DFT results

Ti6PdAu [Pm-3]
functional: optPBE-vdW
volume per atom: 16.5 Å³/atom

InAl5As3P3 [P3m1], -3% biaxial strain parallel to (0001)
functional: r2SCAN
elastic strain energy: 23.30 meV/atom
average in-plane stress (σxx + σyy)/2 (tensile > 0): -5.752 GPa

In5As2Sb3 [R3m]
functional: PBEsol
stiffness matrix element C33: 87.06 GPa
stiffness matrix element C44: 19.62 GPa
Poisson's ratio (Hill): 0.298
HV (empirical estimate): 3.291 GPa
longitudinal acoustic velocity (polycrystalline average): 3.665 km/s
polycrystalline shear wave velocity: 1.964 km/s

NbNiAl2 [Pmmn], at the lattice parameters of NbNiCu2
functional: r2SCAN
density of states within about 0.2 eV of the Fermi energy: 0.598 states/eV per atom

Tl2ZrBr6 [R-3]
functional: HSE06+BSE
ground-state direct-exciton binding energy: 0.857 eV
lowest bright exciton energy: 2.979 eV
BSE refractive index at 589 nm: 2.448

TiZr [Pmma]
functional: HSE06
theoretical energy band gap: 0.00 eV

rutile tin dioxide, uniaxial strain ∥ [100]: +2.4%, transverse dimensions constant
functional: PET-OMat-S+D3(BJ) (machine-learned potential)
elastic strain energy: 4.510 meV/atom
stress along the uniaxial loading direction (positive for tension): 4.980 GPa

LiFePb2O6 [R3]
functional: PBEsol+SOC
total magnetic moment per atom: 0.13 μB per atom

AgCuBi [C2/m]
functional: r2SCAN
remark: without LO-TO splitting
highest Γ-point phonon frequency: 183 1/cm

Ti3VC2Ga2 [P3m1]
functional: PBEsol
lowest Γ-point phonon frequency excluding acoustic modes (imaginary reported as negative): 94.92 1/cm
ab-plane electron-phonon resistivity at 300 K: 23.73 μΩ·cm
phonon-limited resistivity along the c axis at 300 K: 51.05 μΩ·cm
electron mean free path λ (300 K): 9.657 nm

half-Heusler TiPtGe, -3% biaxial strain parallel to (110)
functional: r2SCAN
elastic strain energy: 31.74 meV/atom
average in-plane stress (σxx + σyy)/2 (tensile > 0): -10.00 GPa

La2AlSbTe6 [Cm]
functional: MACE-MPA-0+D3(BJ) (machine-learned potential)
lowest Γ-point phonon frequency excluding acoustic modes (imaginary reported as negative): -31.57 1/cm

Ca3SiO [Imma], +2% biaxial strain in the (001) plane
functional: HSE06
theoretical energy band gap: 0.58 eV
experiment: unstrained Ca3SiO (Imma): band gap 0.87 eV (powder, diffuse reflectance)

Y2PdSn3 [Cm]
functional: PBEsol
longitudinal acoustic velocity (polycrystalline average): 3.990 km/s
polycrystalline shear wave velocity: 1.981 km/s
Debye temperature from elastic wave velocities: 231.3 K

Sr2ScAlO6 [Fm-3m]
functional: PET-OMAD-S (machine-learned potential)
volume per atom: 12.1 Å³/atom

1T-SiTe2 [P-3m1]
functional: r2SCAN
electrical resistivity at 300 K: 102.0 μΩ·cm